WVAs2Cl2 (space group P-6m2)
functional: r²SCAN+rVV10
DOS near EF (about ±0.2 eV): 0.564 states/eV per atom

Ni2Pd (space group P-3m1, no. 164)
functional: DFT (PBE)
DOS near EF (about ±0.2 eV): 1.672 states/eV per atom
average electron speed at the Fermi level: 2.518 10⁵ m/s
spin polarisation near the Fermi level: -77.00 %
largest single-site spin moment (m_max): 0.784 Bohr magnetons

LiIn (space group Pm-3m)
functional: DFT (PBE)
remark: doubtful
DOS near EF (about ±0.2 eV): 0.310 states/eV per atom

niobium monoxide (space group Pm-3m, no. 221)
functional: DFT-LDA
DOS near EF (about ±0.2 eV): 0.392 states/eV per atom
Hill shear modulus: 161.6 GPa
E_Hill: 406.6 GPa
elastic stiffness constant C11: 623.1 GPa
elastic stiffness constant C12: 108.3 GPa
elastic stiffness constant C44: 117.3 GPa

ZrCrCN (space group R3m, no. 160), -1.5% biaxial strain in the (0001) plane
functional: r²SCAN+rVV10
remark: not the ground state
DOS near EF (about ±0.2 eV): 0.281 states/eV per atom
average electron speed at the Fermi level: 3.923 10⁵ m/s
spin polarisation near the Fermi level: 55.62 %
largest single-site spin moment (m_max): 2.713 Bohr magnetons

HfZrTiN3 (space group I4mm)
functional: DFT (PBEsol)
DOS near EF (about ±0.2 eV): 0.344 states/eV per atom
Drude ħω_p (rms average over x, y and z): 6.986 eV
bare in-plane plasma frequency ωp,ab: 7.970 eV
Drude ħω_p (c-axis component): 4.402 eV
product of resistivity and electron mean free path, averaged over directions: 8.046 10⁻¹⁶ Ω m²
ρλ perpendicular to the c-axis: 6.413 10⁻¹⁶ Ω m²

NbZrCN (space group R3m, no. 160)
functional: DFT (PBE)
DOS near EF (about ±0.2 eV): 0.328 states/eV per atom
average electron speed at the Fermi level: 6.765 10⁵ m/s

MoTiN2 (space group P-3m1, no. 164)
functional: LAK
remark: doubtful
DOS near EF (about ±0.2 eV): 0.338 states/eV per atom
average electron speed at the Fermi level: 3.468 10⁵ m/s

VSiC2 (space group P63mc, no. 186), -0.75% uniaxial strain along [1-100]
functional: r2SCAN meta-GGA
DOS near EF (about ±0.2 eV): 0.467 states/eV per atom
total energy per atom referenced to zero strain: 0.703 meV per atom
uniaxial normal stress (compression negative): -2.691 GPa

rock-salt ErSb (space group Fm-3m), +2% biaxial strain in the (111) plane
functional: DFT (PBE)
DOS near EF (about ±0.2 eV): 2.244 states/eV per atom
average electron speed at the Fermi level: 1.126 10⁵ m/s
spin polarisation near the Fermi level: -78.79 %
largest single-site spin moment (m_max): 2.602 Bohr magnetons
total energy per atom referenced to zero strain: -107.5 meV per atom
average in-plane stress (tensile positive): 1.097 GPa
expt.: unstrained ErSb (Fm-3m): ordered moment 7 μB (powder, for Er, neutron diffraction)

Bi2ZnCa2 (space group Ibam, no. 72)
functional: DFT (PBE)
DOS near EF (about ±0.2 eV): 0.099 states/eV per atom

Ni3PtGeSi3 (space group Pm, no. 6), +1% biaxial strain in the (001) plane
functional: DFT (PBE)
DOS near EF (about ±0.2 eV): 0.283 states/eV per atom

titanium aluminide (space group P4/mmm, no. 123), on the lattice of MnAl
functional: r2SCAN meta-GGA
DOS near EF (about ±0.2 eV): 0.729 states/eV per atom
average electron speed at the Fermi level: 4.382 10⁵ m/s

TiYO3 (space group R-3c, no. 167)
functional: LAK
DOS near EF (about ±0.2 eV): 0.152 states/eV per atom
spin polarisation near the Fermi level: 99.95 %
largest single-site spin moment (m_max): 0.840 Bohr magnetons
expt.: TiYO3 (Pnma): ordered moment 0.753 μB (for Ti, the component along the 7.6 Å axis, at 2 K, by neutron diffraction, on a powder)

2H-vanadium diselenide
functional: r²SCAN+rVV10
DOS near EF (about ±0.2 eV): 0.123 states/eV per atom
spin polarisation near the Fermi level: -20.41 %
largest single-site spin moment (m_max): 1.082 Bohr magnetons

Mo2AsP (space group P-6m2, no. 187)
functional: DFT (PBE)
DOS near EF (about ±0.2 eV): 0.433 states/eV per atom
average electron speed at the Fermi level: 5.690 10⁵ m/s

ReTaS2Te2 (space group P-6m2, no. 187)
functional: PBE+D3(BJ)
DOS near EF (about ±0.2 eV): 1.037 states/eV per atom

AlHfC2 (space group R-3m, no. 166), +2% biaxial strain in the (0001) plane, other dimensions held
functional: LAK
DOS near EF (about ±0.2 eV): 0.503 states/eV per atom
average electron speed at the Fermi level: 4.658 10⁵ m/s
total energy per atom referenced to zero strain: 14.17 meV per atom
average in-plane stress (tensile positive): 9.856 GPa

Co2IrAg (space group P4/mmm, no. 123)
functional: DFT (PBE)
DOS near EF (about ±0.2 eV): 1.111 states/eV per atom
average electron speed at the Fermi level: 3.401 10⁵ m/s
spin polarisation near the Fermi level: -51.13 %
largest single-site spin moment (m_max): 1.832 Bohr magnetons

TaSiC2 (space group P63mc, no. 186)
functional: TPSS
DOS near EF (about ±0.2 eV): 0.356 states/eV per atom

ZrW2MoN4 (space group P3m1)
functional: WC
DOS near EF (about ±0.2 eV): 0.372 states/eV per atom

Ru3CoSi4 (space group Pm, no. 6), at 6 GPa
functional: DFT (PBE)
DOS near EF (about ±0.2 eV): 0.597 states/eV per atom
spin polarisation near the Fermi level: -0.24 %
largest single-site spin moment (m_max): 0.446 Bohr magnetons

SnPbPF (space group Amm2, no. 38)
functional: DFT (PBEsol)
DOS near EF (about ±0.2 eV): 0.258 states/eV per atom
average electron speed at the Fermi level: 5.337 10⁵ m/s

platinum
functional: DFT (PBEsol)
DOS near EF (about ±0.2 eV): 1.787 states/eV per atom
average electron speed at the Fermi level: 4.305 10⁵ m/s
Hill shear modulus: 67.88 GPa
E_Hill: 188.9 GPa
elastic stiffness constant C11: 360.0 GPa
elastic stiffness constant C12: 254.8 GPa
expt.: shear modulus 61 GPa (fcc, commercial purity), Young's modulus 170 GPa (fcc, 293 K), C11 346.7 GPa (single crystal, 300 K), C12 250.7 GPa (cubic, single crystal)

vanadium monohydride (space group Fm-3m, no. 225), on the lattice of NiH
functional: r2SCAN meta-GGA
DOS near EF (about ±0.2 eV): 0.659 states/eV per atom
average electron speed at the Fermi level: 3.574 10⁵ m/s

Ga2TeS (space group R-3m, no. 166), on the lattice of Hg2TeS
functional: DFT (PBEsol)
DOS near EF (about ±0.2 eV): 0.505 states/eV per atom
average electron speed at the Fermi level: 7.319 10⁵ m/s

Co2NiPt (space group C2/m, no. 12)
functional: WC
DOS near EF (about ±0.2 eV): 1.045 states/eV per atom
average electron speed at the Fermi level: 3.000 10⁵ m/s
spin polarisation near the Fermi level: -66.47 %
largest single-site spin moment (m_max): 1.784 Bohr magnetons

AlB2-type yttrium diboride
functional: WC
DOS near EF (about ±0.2 eV): 0.328 states/eV per atom
average electron speed at the Fermi level: 6.009 10⁵ m/s

zirconium nickel tin (space group P-62m, no. 189)
functional: r2SCAN meta-GGA
DOS near EF (about ±0.2 eV): 0.364 states/eV per atom

TaZr2WSi4 (space group Pmmm, no. 47)
functional: DFT-LDA
DOS near EF (about ±0.2 eV): 0.573 states/eV per atom

Ge2Ga2S5 (space group P-3m1)
functional: DFT-LDA
DOS near EF (about ±0.2 eV): 0.134 states/eV per atom

PdCo4Fe5 (space group P4/mmm, no. 123), +1% biaxial strain in the (001) plane
functional: vdW-DF-C09
remark: doubtful: the k-mesh, or the interpolation on it, may be too coarse
DOS near EF (about ±0.2 eV): 0.748 states/eV per atom
spin polarisation near the Fermi level: -59.02 %